Computed values

DFT (PBEsol) run on VFeMnGeN in Fmmm (remark: doubtful) finished: crystal density = 7.594 g/cm³, mean nearest-neighbour distance = 2.002 Å, lattice parameter a = 7.314 Å, lattice parameter b = 7.681 Å, lattice constant c = 7.733 Å, mean nearest-neighbour (NN) distance of iron for a coordination number of 2 = 1.872 Å
SCAN+rVV10 run on CaIrAl3Ga3 in P4mm finished: density of states within about 0.4 eV of the Fermi energy = 0.327 states/eV per atom
PET-OMat-S (machine-learned potential) run on LaNiBi in F-43m finished: mean atomic volume = 25 A^3/atom
HSE06 hybrid DFT run on CaMgO6Ti2 in R3, No. 146, silver substituting for magnesium, 1 of 4 replaced (remark: doubtful: it includes the strain energy of another functional's geometry) finished: ΔE_sub = 6.8 eV
r2SCAN meta-GGA run on FeMn4Ni4Pt, (110) slab, roughly 9 angstroms thick, using the ordered phase's crystallographic axes, outermost manganese atoms replaced by chromium finished: density of states within about 0.2 eV of the Fermi energy = 0.431 states/eV per atom, spin polarisation near the Fermi level = 3.63 %, largest local magnetic moment (spin contribution) = 4.007 μ_B
HSE06 hybrid DFT run on CdNaO4V in Cmcm, No. 63, chlorine substituting for oxygen (2-fold site), 1 of 16 replaced finished: lattice parameter a = 6.051 Å, lattice parameter b = 9.244 Å, lattice constant c = 7.044 Å, mean distance between the dopant and the closest atom = 2.292 Å, relative variation of the volume per atom = 4.515 %
r²SCAN+SOC run on CaPd6Sn6 in C2/m, No. 12 finished: density of states within about 0.4 eV of the Fermi energy = 0.398 states/eV per atom
r2SCAN meta-GGA run on MgScZr2, (110) slab, ~9 Å thick, outermost Mg replaced by Cd finished: calculated band gap Eg = 0.0 eV
DFT (PBEsol) run on Ga2Rh2Y, (100) slab, roughly 8 angstroms thick, using the ordered phase's crystallographic axes, outermost gallium atoms replaced by germanium finished: mean nearest-neighbour distance = 2.531 Å, thickness between the outermost atoms = 7.418 Å, nearest-neighbour separation between a substitutional atom and the host film = 2.368 Å
DFT (PBEsol) run on Ca2Cu2Ga in C2/c, No. 15 finished: ΘD (elastic) = 279.4 K
DFT-LDA run on Ga5Al3Sb8 in Cm, neutral Sb vacancy (site 7 of 8), 48-atom cell, from the pure elements (remark: doubtful: it includes the strain energy of another functional's geometry) finished: E_f = 3.2 eV
PET-MAD-S 1.6 (machine-learned potential) run on IrSiTa in F-43m, No. 216, osmium substituting for iridium, 1 of 16 replaced finished: ΔE_sub = 0.7 eV
mTASK run on InSe3 in P1, No. 1 (remark: doubtful) finished: directional harmonic mean hole mass ⟨1/mh*⟩⁻¹ = 1.028 m₀
r2SCAN meta-GGA run on CuLa2Rh4Sn3 in P-4m2, No. 115, neutral tin self-interstitial, 30-atom supercell, referenced to the pure elements finished: E_f = 0.1 eV
N12 run on CaN4Si2Zn in I-4, No. 82 finished: bulk modulus B = 166 GPa
r²SCAN+rVV10 run on (110) Ag2InY surface in Fm-3m, No. 225, 7.3 Å thin film finished: WF = 3.9 eV
DFT (PBEsol) run on (10-10) Ag2In4LaPd surface in R-3m, No. 166, 4.0 Å thin film finished: density of states within about 0.2 eV of the Fermi energy = 0.861 states/eV per atom
HSE06 hybrid DFT run on (100) InMgPt2 surface in I4/mmm, No. 139, 6.2 Å thin film finished: density of states within about 0.2 eV of the Fermi energy = 0.363 states/eV per atom
GW (G0W0@r²SCAN) run on (101) BrCl2RbSr surface in P4/mbm, No. 127, 4.7 Å thin film finished: calculated band gap Eg = 7.8 eV
rVV10 run on HfSe3TeV in Cm, No. 8, nanosheet, 2-layer slab finished: density of states within about 0.2 eV of the Fermi energy = 0.510 states/eV per atom, spin polarisation near the Fermi level = 71.69 %, largest local magnetic moment (spin contribution) = 1.389 μ_B
r²SCAN+D3(BJ)-ATM run on (10-11) Au3MgPd3 surface in P6_3/m, No. 176, 7.6 Å thin film finished: surface energy σ = 1.7 J m⁻²
HSE12s run on (010) CuPd2Pt surface in Cmcm, No. 63, 7.7 Å thin film (remark: doubtful: it includes the strain energy of another functional's geometry) finished: surface energy σ = 1.5 J m⁻²
PET-MAD-S 1.6 (machine-learned potential) run on GaB2As2Sb in Imm2, (100) surface, 7.1 Å film finished: surface energy σ = 0.8 J m⁻²
r²SCAN+SOC run on BaCuSbSe3 in P-1, No. 2, magnesium substituting for antimony, 1 of 6 replaced (remark: doubtful: it includes the strain energy of another functional's geometry) finished: ΔE_sub = -2.7 eV
HSE06 hybrid DFT run on As7In8Sb in R3, No. 146, silicon substituting for arsenic (site 3 of 3), 1 of 14 replaced finished: calculated E_gap (HOMO-LUMO) = 0.000 eV
HSE06 hybrid DFT run on (110) GePtRu3Si3 surface in P4mm, No. 99, 8.5 Å thin film (remark: doubtful: it includes the strain energy of another functional's geometry) finished: surface energy σ = 1.0 J m⁻²
DFT (PBEsol) run on Cs2HPbSb in P2_1/m, No. 11 (remark: doubtful: the gap is so narrow that the bands may be inverted) finished: effective mass of electrons = 0.16 m₀
DD-r²SCANH run on zinc dioxide in Pa-3, No. 205, magnesium substituting for zinc, 1 of 16 replaced finished: calculated largest Eg near the Fermi energy = 5.945 eV, calculated E_gap (HOMO-LUMO) = 5.945 eV; vs experiment: ZnO2 (Pa-3): band gap 4.5 eV (nanostructure, optical measurement)
DFT (PBEsol) run on MgTa2S4 in Pnnm finished: mean atomic volume = 18 A^3/atom
r2SCAN meta-GGA run on CaGa2Al in Pnma finished: lattice parameter a = 7.344 Å, lattice parameter b = 4.098 Å, lattice constant c = 11.21 Å
r²SCAN+D3(BJ) run on InS3Sc in Cmc2_1, No. 36, nanosheet, 2-layer slab finished: directional harmonic mean hole mass ⟨1/mh*⟩⁻¹ = 1.340 m₀
MACE-MPA-0 (machine-learned potential) run on CuTi2W in P4/mmm, No. 123, neutral titanium vacancy defect, 32-atom supercell, referenced to the pure elements finished: E_f = 3.0 eV